DFT results

Task: estimate the MACE-MPA-0 (machine-learned potential) result for AlGa2P4Sb in P-4m2, #115.
Answer: lowest optical phonon frequency at Γ (imaginary shown as negative) 31.35 cm^-1

Task: estimate the PBEsol result for La2O2Se (lanthanum oxyselenide) in P-3m1, #164 ((10-10) in-plane biaxial strain of +1%, no out-of-plane cell relaxation).
Answer: lowest optical phonon frequency at Γ (imaginary shown as negative) 100.8 cm^-1, mean clamped-ion dielectric constant 5.713 and zero-frequency electronic refractive index (directional average) 2.390

Q: What does PET-OMat-S (machine-learned potential) give for C3Hf2Si in Cm, #8?
A: The lowest optical phonon frequency at Γ (imaginary shown as negative) is 127.3 cm^-1.

Task: estimate the PET-MAD-S 1.6 (machine-learned potential) result for CdPbSTe in P3m1, #156.
Answer: lowest optical phonon frequency at Γ (imaginary shown as negative) 12.93 cm^-1

Task: estimate the PBE result for CaF8Sr3 in Pm-3m, #221.
Answer: lowest optical phonon frequency at Γ (imaginary shown as negative) 74.94 cm^-1, mean clamped-ion dielectric constant 2.228, zero-frequency electronic refractive index (directional average) 1.493 and optical anisotropy Δn (ne − no) 0.000

Task: estimate the PBE result for Ge3N8Si3 in Imm2, #44.
Answer: lowest optical phonon frequency at Γ (imaginary shown as negative) 168.9 cm^-1, mean clamped-ion dielectric constant 6.124 and zero-frequency electronic refractive index (directional average) 2.475

Q: What does r²SCAN+D3(BJ) give for InAlN2 in P3m1 (+1% biaxial strain in the (0001) plane)?
A: The lowest optical phonon frequency at Γ (imaginary shown as negative) is 153.3 cm^-1, the mean clamped-ion dielectric constant is 5.591 and the zero-frequency electronic refractive index (directional average) is 2.364.

Q: What does PBEsol give for Cu3Au-type Ag3Au?
A: The lowest optical phonon frequency at Γ (imaginary shown as negative) is 104.0 cm^-1.

Task: estimate the PBE result for fluorite-type strontium chloride in Fm-3m, #225 (-1% (001) biaxial strain).
Answer: lowest optical phonon frequency at Γ (imaginary shown as negative) 131.0 cm^-1, mean clamped-ion dielectric constant 2.899, zero-frequency electronic refractive index (directional average) 1.703 and optical anisotropy Δn (ne − no) 0.003
Experimentally, unstrained SrCl2 (Fm-3m) has an electronic permittivity of 2.86 (Lorentz-oscillator analysis of infrared reflectivity) and a refractive index of 1.6.

Task: estimate the PBEsol result for GeO4Si in Cmmm, #65 ((001) in-plane biaxial strain of +3%, no out-of-plane cell relaxation).
Answer: lowest optical phonon frequency at Γ (imaginary shown as negative) 196.1 cm^-1 and mean clamped-ion dielectric constant 4.041

Q: What does r²SCAN+rVV10 give for AsClInSc in R3m, #160 (at 8 GPa)?
A: The lowest optical phonon frequency at Γ (imaginary shown as negative) is 35.48 cm^-1.

Task: estimate the PBE result for Ge3Sn in P-3m1, #164 (-1.6% (0001) biaxial strain).
Answer: lowest optical phonon frequency at Γ (imaginary shown as negative) 36.84 cm^-1

Q: What does r²SCAN give for 4H-SiC in P63mc (+2.4% uniaxial strain along [1-100])?
A: The lowest optical phonon frequency at Γ (imaginary shown as negative) is 198.0 cm^-1.

Q: What does PBE give for CdMg2Tl in F-43m, #216?
A: The lowest optical phonon frequency at Γ (imaginary shown as negative) is 72.33 cm^-1.

Task: estimate the PBE+D3(BJ) result for hexagonal barium iodide.
Answer: lowest optical phonon frequency at Γ (imaginary shown as negative) 34.09 cm^-1, mean clamped-ion dielectric constant 4.538 and zero-frequency electronic refractive index (directional average) 2.130

Q: What does SevenNet-0 (machine-learned potential) give for Nb2O6PbSr in P4/mmm, #123?
A: The lowest optical phonon frequency at Γ (imaginary shown as negative) is -28.25 cm^-1.

Task: estimate the PET-MAD-S 1.6 (machine-learned potential) result for C5NbTa4 in P-6m2, #187.
Answer: lowest optical phonon frequency at Γ (imaginary shown as negative) 44.40 cm^-1

Q: What does PBEsol give for CoIrRuW in Pmmm, #47 (+1.5% [100] uniaxial strain)?
A: The lowest optical phonon frequency at Γ (imaginary shown as negative) is 98.02 cm^-1.

Task: estimate the PBE+D3(BJ) result for HfSSe in P3m1, #156 (+0.75% [1-100] uniaxial strain).
Answer: lowest optical phonon frequency at Γ (imaginary shown as negative) 107.9 cm^-1

Q: What does PBE give for HfS2 (hafnium disulfide) in P4_2/nmc, #137?
A: The lowest optical phonon frequency at Γ (imaginary shown as negative) is -72.19 cm^-1.

Task: estimate the PET-MAD-S 1.6 (machine-learned potential) result for BiNbO10Ta2 in Amm2, #38.
Answer: lowest optical phonon frequency at Γ (imaginary shown as negative) 40.06 cm^-1

Q: What does AM05 give for rock-salt barium sulfide (-1% [110] uniaxial strain)?
A: The lowest optical phonon frequency at Γ (imaginary shown as negative) is 149.0 cm^-1.

Q: What does rVV10 give for Br2PbSbSc in P-6m2, #187?
A: The lowest optical phonon frequency at Γ (imaginary shown as negative) is -89.55 cm^-1.

Q: What does PET-OMat-S (machine-learned potential) give for Ge3S4Sn in Cmmm, #65?
A: The lowest optical phonon frequency at Γ (imaginary shown as negative) is -140.3 cm^-1.

Task: estimate the SevenNet-0 (machine-learned potential) result for hcp copper (+0.8% (0001) biaxial strain).
Answer: lowest optical phonon frequency at Γ (imaginary shown as negative) 104.5 cm^-1

Q: What does PET-MAD-S 1.6 (machine-learned potential) give for C2Ge2NbSi3 in P3m1, #156?
A: The lowest optical phonon frequency at Γ (imaginary shown as negative) is 58.61 cm^-1.

Q: What does PBE give for wurtzite ZnS in P63mc?
A: The lowest optical phonon frequency at Γ (imaginary shown as negative) is 67.41 cm^-1, the mean clamped-ion dielectric constant is 5.845, the zero-frequency electronic refractive index (directional average) is 2.418 and the optical anisotropy Δn (ne − no) is 0.023.
As measured, ZnS (phase not stated) has an electronic permittivity of 5.13 (single crystal, square of refractive index extrapolated to long wavelength, prism refraction). As measured, ZnS (wurtzite, P63mc) has a size of the birefringence of 0.02. As measured, ZnS (zincblende, F-43m) has a refractive index of 2.25 (at 10600 nm).

Q: What does PET-OMat-S+D3(BJ) (machine-learned potential) give for Ba2O6SnZr in P4/mmm, #123?
A: The lowest optical phonon frequency at Γ (imaginary shown as negative) is 87.93 cm^-1.

Q: What does PET-OMat-S (machine-learned potential) give for AuCrS2 in P-3m1, #164?
A: The lowest optical phonon frequency at Γ (imaginary shown as negative) is -53.90 cm^-1.

Task: estimate the PBEsol result for GeLa2O7Si in Cm, #8.
Answer: lowest optical phonon frequency at Γ (imaginary shown as negative) 58.09 cm^-1

Task: estimate the LDA result for HgCl (mercurous chloride) in I4/mmm, #139 (in the HgBr lattice).
Answer: lowest optical phonon frequency at Γ (imaginary shown as negative) 35.64 cm^-1

Q: What does PBE give for BGaP2 in P-4m2, #115?
A: The lowest optical phonon frequency at Γ (imaginary shown as negative) is 86.70 cm^-1.